crystal & symmetry & method & volume [Å3/atom] & experiment \\
\hline
Fe₂Pt₂Ni₅ & C2/m & DFT-PBEsol & 11.8 & - \\
TiCr₂TeS₅ & Cm & rVV10 & 20.2 & - \\
Mg2Ga & P-62m & PET-OMAD-S (machine-learned potential) & 19.7 & Mg2Ga (P-62c): volume = 20.15 Å³/atom (diffraction) \\
SbSeCl & C2/m & HSE06+D3 & 28.3 & - \\
SnPbCd8Se2Te8 & Cmmm & PET-MAD-S 1.6 (machine-learned potential) & 28.2 & - \\
HfZrPt₂GaBi & I4̄ & PET-OMAD-S (machine-learned potential) & 20.8 & - \\
SrFeN₂ & P2₁/c & DFT (r2SCAN) & 14.2 & - \\
CoSn₂ & I4/mcm & DFT-PBEsol & 17.7 & volume = 18.42 Å³/atom (diffraction) \\
Y₂Cu₆Al & P3̄m1 & PET-OMat-S (machine-learned potential) & 16.2 & - \\
SrNiCu2 & R3m & DFT-PBEsol & 18.6 & - \\
Hg3ZnSe4 & I-42m & DFT (r2SCAN) & 27.8 & - \\
Mg₃PdAl₃SnGe & P6̄ & MACE-MPA-0 (machine-learned potential) & 19.2 & - \\
Mg4Ag3Sn & R-3m & DFT (r2SCAN) & 19.3 & - \\
Rb₂KNaCu₂As₂ & Pm & DFT (r2SCAN) & 28.4 & - \\
Ti₅RuFe₄ & P4/mmm & DFT-PBEsol & 12.8 & - \\
TaRu₂Ge & I4/mmm & DFT-PBEsol & 14.5 & - \\
hexagonal Na₃P & P6₃/mmc & SevenNet-0 (machine-learned potential) & 23.9 & volume = 23.32 Å³/atom (165 K, diffraction) \\
Ta₄Pt & I4/m & r²SCAN+D3(BJ)+SOC & 17.1 & - \\
AuCuIn₄ & P4/mmm & DFT (r2SCAN) & 22.2 & - \\
ScZr₂Bi & Cmcm & PET-OMAD-S (machine-learned potential) & 23.4 & - \\
VN & I4₁md & DFT (r2SCAN) & 8.5 & VN (Fm-3m): volume = 8.77 Å³/atom (diffraction) \\
Ga₄Al₂As₅P & C222 & GFN1-xTB (tight binding) & 22.9 & - \\
ScHf₄Zn₅ & P4/mmm & PET-OMAD-S (machine-learned potential) & 17.5 & - \\
monoclinic double perovskite Sr₂InNbO₆ & - & MACE-MPA-0 (machine-learned potential) & 13.9 & volume = 13.36 Å³/atom (diffraction) \\